DFT results

| Compound | Space group | System | Functional | Remark | Result | lab value |
|---|---|---|---|---|---|---|
| TiBF | P-3m1, #164 | - | r2SCAN+rVV10, from the optical spectrum | - | intraband plasma frequency 3.41 eV | - |
| NaRh₂P₂ (sodium rhodium phosphide) | I4/mmm, #139 | - | DFT-r2SCAN | - | ΔH_f -0.8 eV per atom | - |
| calcium hexafluorotitanate | R-3, #148 | - | DFT-r2SCAN | - | magnetic moment 0.0 Bohr magnetons per atom | - |
| B2 thorium monotelluride | - | - | r2SCAN+rVV10 | - | ΔH_f -1.3 eV per atom | - |
| SrBeSi (strontium beryllium silicide) | P-6m2, #187 | - | DFT-r2SCAN | - | electrical resistivity at 300 K 53 micro-ohm cm | - |
| Ba₂CrS₂Br₂ | I4/mmm, #139 | - | r2SCAN+rVV10 | - | hole effective mass in the heaviest direction 7.54 mₑ; VB1–VB2 splitting at the VBM 0.31 eV; minimum interband spacing to the next-higher band over near-edge electron states 1.01 eV; minimum VB1–VB2 splitting over states near the VBM 0.18 eV | - |
| MoSeS | P63mc | - | derived from a calculation of effective masses (r2SCAN on HSE06+D3's structure, without spin-orbit coupling) | - | electron effective mass averaged in the layer plane from r2SCAN 0.57 mₑ | - |
| Cs₂LiAlBr₆ (cesium lithium aluminum bromide) | Fm-3m, #225 | - | DFT-r2SCAN | - | ρ 4.23 g cm⁻³; decomposition energy ΔE_d (compound minus competing phases) 54 meV per atom; crystal binding energy relative to isolated atoms 3.15 eV per atom | - |
| BaPt₂P₄ (barium platinum phosphide) | I4/mmm, #139 | - | DFT-r2SCAN | - | ΔH_f -0.8 eV per atom | - |
| Pb₃Po₂Se | P-3m1, #164 | - | derived from perturbation theory for the dielectric response (r2SCAN) | - | highest principal index of refraction 5.32; average Born effective charge of Pb 5.94 e | - |
| KTaTe₃ (potassium tantalum telluride) | P6₃/mmc, #194 | - | r2SCAN+rVV10 | - | solar-weighted absorptance of a planar surface 61 %; −ε′/ε″ (633 nm) 0.24; reflectivity R(λ = 633 nm) 41 %; luminous transmittance in daylight (10 nm film) 62 %; reflectance contrast between polarisations at 633 nm 26 points | - |
| L12 YIn₃ | - | - | DFT-r2SCAN | - | spectral width of the hyperbolic region 0.00 eV; CIE L* 88; minimum principal-axis plasma energy ħω_p,min 6.44 eV | - |
| Ba₈Ti₃SiS₁₆ | Cm, #8 | - | DFT-r2SCAN | - | ρ 3.74 g cm⁻³; decomposition energy ΔE_d (compound minus competing phases) -1 meV per atom; crystal binding energy relative to isolated atoms 5.01 eV per atom | - |
| CuNb₃O₈ (copper niobium oxide) | P2₁/c, #14 | - | r2SCAN+rVV10 | - | volume 11 A^3/atom | volume = 11.67 Å³/atom (diffraction) |
| Zr₂SiSb₃ | P2₁/m, #11 | - | DFT-PBEsol | - | theoretical VBM–CBM gap 0.0 eV | - |
| Cs2Na3TaO5 | C2/c | temperature: 300 | DFT-r2SCAN | - | r2SCAN Boltzmann-transport lattice thermal conductivity κ_l along the best-conducting direction at 300 K 1.62 W/m·K; κ_L (avg., isotopically pure, 300 K, r2SCAN-BTE) 1.13 W/m·K; τ_4ph⁻¹/τ_tot⁻¹ for heat-carrying modes (r2SCAN-BTE, T = 300 K) 11 %; thermal-conductivity-weighted median phonon mean free path at 300 K from r2SCAN BTE calculations 7.8 nm | - |
| rubidium hexafluorotantalate | R-3, #148 | - | DFT-r2SCAN | - | ρ 4.85 g cm⁻³ | - |
| CuAt | F-43m, #216 | - | DFT-HSE06 | - | theoretical VBM–CBM gap 1.4 eV | - |
| Sc₂Hf₃Ti₇N₁₂ (scandium hafnium titanium nitride) | P-3m1, #164 | - | DFT-r2SCAN | - | ΔH_f -2.0 eV per atom | - |
| orthorhombic lithium orthothiostannate | - | - | DFT-r2SCAN | - | magnetic moment 0.0 Bohr magnetons per atom | - |
| Na₂Ca₅I₁₂ (sodium calcium iodide) | C2/m, #12 | - | Boltzmann equation in r2SCAN | - | relative coherence contribution to the lattice thermal conductivity at 300 K (BTE, r2SCAN) 15 %; r²SCAN-calculated mean κ_ph at 300 K 0.85 W/m·K; κ_ph anisotropy ratio (max/min, 300 K, r2SCAN-BTE) 6.45; minimum over directions of the lattice thermal conductivity κ_l at 300 K from r2SCAN Boltzmann transport 0.21 W/m·K; average phonon broadening relative to mode frequency at 300 K from the BTE with the r2SCAN functional 4.2 % | - |
| BaSiB2O6 | P1 | - | DFT-r2SCAN | - | volume 11 A^3/atom | - |
| AcSbO | P4/nmm, #129 | - | r2SCAN+rVV10 | - | ρ 7.75 g cm⁻³; decomposition energy ΔE_d (compound minus competing phases) 14 meV per atom; crystal binding energy relative to isolated atoms 5.61 eV per atom; electronic DOS g(E_F) 0.17 per eV per atom | - |
| D022 titanium trialuminide | I4/mmm, #139 | - | DFT-PBEsol | - | λ⟨ω²⟩ 173 meV²; ω_log 29.9 meV | - |
| CsAgCl2 | Cmcm | - | DFT-r2SCAN | - | magnetic moment 0.0 Bohr magnetons per atom | - |
| ErSI | Pmmn | - | r2SCAN+rVV10 | 4f moments left out | magnetic moment 0.0 Bohr magnetons per atom | - |
| platinum diphosphide | Pnnm, #58 | - | DFT-r2SCAN | - | ρ 8.86 g cm⁻³; crystal binding energy relative to isolated atoms 4.90 eV per atom | PtP2 (pyrite, Pa-3): density = 9.25 g/cm³ |
| NaMgPt₂ intermetallic | P4/mmm, #123 | - | DFT-PBE | - | ρ 10.63 g cm⁻³; decomposition energy ΔE_d (compound minus competing phases) 74 meV per atom; crystal binding energy relative to isolated atoms 3.90 eV per atom; electronic DOS g(E_F) 0.30 per eV per atom | - |
| SrPoF₄ | I4/mcm, #140 | - | DFT-r2SCAN | - | highest Γ-point phonon frequency without LO–TO splitting 442 cm^-1 | - |
| Rb₄ZnSbCl₃ | Pmn2₁, #31 | - | a calculation of effective masses (r2SCAN on HSE06's structure, without spin-orbit coupling) | - | hole effective mass in the lightest direction 0.11 mₑ; VB1–VB2 splitting at the VBM 0.73 eV; minimum interband spacing to the next-higher band over near-edge electron states 0.18 eV; minimum VB1–VB2 splitting over states near the VBM 0.62 eV; magnitude of the exchange splitting of the conduction band edge 0.00 eV; absolute VBM offset between spin channels 0.00 eV | - |
| CsCo2As2 | I4/mmm | - | DFT-r2SCAN | - | phonon-limited resistivity at 300 K along the most conductive direction (r2SCAN) 15.36 micro-ohm cm | - |
| Zr5Sn | P-6m2 | - | a learned potential, which relaxed it where DFT didn't | - | MLIP-optimized volume 22.47 A^3/atom; formation energy E_f from a purely MLIP-based relaxation -0.136 eV per atom; ML-potential energy above competing phases at the potential's own optimised structure 163 meV per atom | - |